Computed values

Crystal & Space group & Functional & Volume [Å³ per atom] & experiment \\
\hline
La$_{2}$Os$_{2}$I (lanthanum osmium iodide) & P6$_{3}$/mmc & PBE & 29.3 & - \\
Mg-Tl-Bi compound Mg$_{4}$TlBi$_{3}$ & P4/mmm & r2SCAN & 31.2 & - \\
LiBeH3 & Pnma & PBE & 6.2 & volume = 6.30 Å³/atom (diffraction) \\
calcium superoxide (Ca(O$_{2}$)$_{2}$) & I4/mmm & r2SCAN & 12.9 & - \\